Compound; Symmetry; Case; Theory; Remark; Result; lab value
CsCl-type CoGa; -; (110)-plane biaxial strain: +3%; GGA-PBE; -; "density of states within about 0.2 eV of the Fermi level 0.643 states/eV per atom; mean Fermi velocity 2.675 10⁵ m/s; energy relative to the unstrained cell 18.41 meV/atom; mean in-plane stress, positive in tension 7.814 GPa"; -
K2ClBr; R-3m; (0001)-plane biaxial strain: -2%; GGA-PBEsol; -; "lattice constant a 4.413 Å; lattice constant c 22.60 Å; density 2.529 g/cm³; mean distance to the nearest neighbour 3.143 Å; shortest distance from K to its first shell of neighbours 3.117 Å; longest distance from K to its first shell of neighbours 3.222 Å"; -
intermetallic Fe2CoPtNi8; Amm2; -3.6% strain along the [001] axis, no transverse cell relaxation; GGA-PBEsol; -; net magnetic moment 1.0 μB per atom; -
wurtzite gallium(III) nitride; -; (11-20)-plane biaxial strain: -3%; GGA-PBE; -; calculated smallest direct gap 1.929 eV; unstrained GaN (P63mc): band gap 3.39 eV (bulk)
lutetium pyrosilicate; C2/m; +1.2% [100] uniaxial strain; PET-OMat-S (machine-learned potential); -; "energy relative to the unstrained cell 1.269 meV/atom; uniaxial stress, positive in tension 2.682 GPa"; -
BaPbSn2O6; Amm2; -; optB88-vdW; doubtful: the gap is so narrow that the bands may be inverted; hole mass (harmonic mean over directions) 1.716 m_e; -
AlBN2; P3m1; under 8 GPa; r2SCAN+rVV10; -; calculated band gap 0.4 eV; -
intermetallic BaCoAgIn2; I4mm; -; SevenNet-0 (machine-learned potential); -; "shear modulus (Hill average) 13.63 GPa; Young's modulus (Hill average) 37.21 GPa; elastic constant C11 68.61 GPa; elastic constant C12 20.81 GPa; elastic constant C13 44.61 GPa; elastic constant C33 64.93 GPa"; -
Cd2SiMoO7; Cm; -; MACE-MPA-0 (machine-learned potential); -; volume 14 Å³ per atom; -
Ge5SiN8; R-3m; -; GGA-PBE; -; hole mass (harmonic mean over directions) 0.780 m_e; -
Ag3Zn3SnGe; Pm; -; MACE-MPA-0 (machine-learned potential); -; "shear modulus (Hill average) 7.21 GPa; Young's modulus (Hill average) 20.73 GPa; Poisson's ratio (Hill average) 0.438; longitudinal speed of sound in a polycrystal 2.841 km/s; transverse speed of sound in a polycrystal 0.942 km/s; elastic Debye temperature 121.4 K"; -
Cd2SSe; P3m1; -; PET-MAD-S 1.6 (machine-learned potential); -; volume 27 Å³ per atom; -
intermetallic Cu4InBi; P-6m2; under 8 GPa; GGA-PBE; -; volume 16 Å³ per atom; -
palladium platinum bromide (PdPtBr4); Pc; -; LDA; -; lowest optical phonon at the zone centre (negative if imaginary) 47.72 cm⁻¹; -
molybdenum zirconium vanadium nitride (MoZr2VN4); P4mm; -; LDA; -; net magnetic moment 0.1 μB per atom; -
hafnium zirconium nitride (HfZrN2); P-3m1; P-3m1-type order, 12% pairs of dissimilar atoms; GGA-PBEsol; doubtful: it includes the strain energy of another functional's geometry; energy relative to the P3m1 order 1.263 meV/atom; -
tin platinum telluride (SnPt2Te6); -; 2D form; LDA; -; electron affinity 4.6 eV; -
8H-SiC; P63mc; -0.75% uniaxial strain along [11-20]; optB88-vdW; -; hole mass (harmonic mean over directions) 0.714 m_e; unstrained SiC (α, hexagonal, P63mc): hole mass 1 m_e
gold aluminum sulfide (AuAl5S8); F-43m; -; PBE+D4; -; bulk modulus 96 GPa; -
barium zirconium lead oxide (Ba2ZrPbO6); Pmmm; with the lattice vectors of Ba2ZrTiO6; GGA-PBE; -; "mean distance to the nearest neighbour 2.230 Å; mean distance from the Pb site to its 5 nearest neighbours 2.087 Å"; -
AgCNS; P63mc; -; GGA-PBE; -; lowest optical phonon at the zone centre (negative if imaginary) 15.56 cm⁻¹; -
Ti8CN3; C222; under 4 GPa; GGA-PBEsol; -; density of states within about 0.4 eV of the Fermi level 0.502 states/eV per atom; -
RbSrLaMoO6; F-43m; -; MACE-MPA-0 (machine-learned potential); -; volume 16 Å³ per atom; -
hcp lanthanum; P6_3/mmc; -2.4% [11-20] uniaxial strain; BLYP; -; volume 40 Å³ per atom; unstrained La (Fm-3m): volume 37.30 Å³/atom (diffraction)
intermetallic Tc2Al; I4/mmm; -2.25% [001] uniaxial strain; RPBE; -; "density of states within about 0.2 eV of the Fermi level 0.548 states/eV per atom; mean Fermi velocity 4.401 10⁵ m/s"; -
ε-iron monosilicide; -; -; LDA; -; volume 10 Å³ per atom; -
Ga2NP; P-4m2; -; GGA-PBE; -; calculated band gap 0.0 eV; -
niobium molybdenum nitride (NbMo3N4); C2/m; -; LDA; -; calculated band gap 0.0 eV; -
GeCO4; C2; with the lattice vectors of SiCO4; HSE06@PBE; -; calculated band gap 6.0 eV; -
yttrium lanthanum aluminum oxide (YLaAl2O6); P-3m1; -; SevenNet-l3i5 (machine-learned potential); -; bulk modulus 155 GPa; -
Al3B5N8; P3m1; under 3 GPa; r2SCAN+D3(BJ); -; volume 9 Å³ per atom; -
CaHfO2S; P4/mmm; under 3 GPa; GGA-PBE; -; volume 17 Å³ per atom; -